DFT results

| compound | space group | system | method | theoretical smallest direct gap [eV] | experimental value |
|---|---|---|---|---|---|
| MgZn2S3 | I-4m2 | - | DFT-PBEsol | 2.388 | - |
| orthorhombic InSbSe₃ | Cmc2₁ | - | LAK | 1.355 | InSbSe3 (Pnma): band gap 0.92 eV (optical measurement) |
| rhombohedral Te₂Se | R3m | (0001) biaxial strain, ε = +1.2% | HSE06+D3 | 1.043 | - |
| CSe2 | P42/mnm | +2.25% shear strain between [110] and [001] | LAK | 2.646 | - |
| monoclinic Sn₆H₁₈F₂N₂Pd | C2/m | - | TASK | 2.675 | - |
| monoclinic Sb₂STe₂ | Cm | - | rev-vdW-DF2 | 0.353 | - |
| hexagonal CsScS₂ | P6₃/mmc | - | DFT-PBEsol | 2.464 | - |
| tetragonal BaCuPS₄ | I4̄ | - | DFT-r2SCAN | 2.430 | - |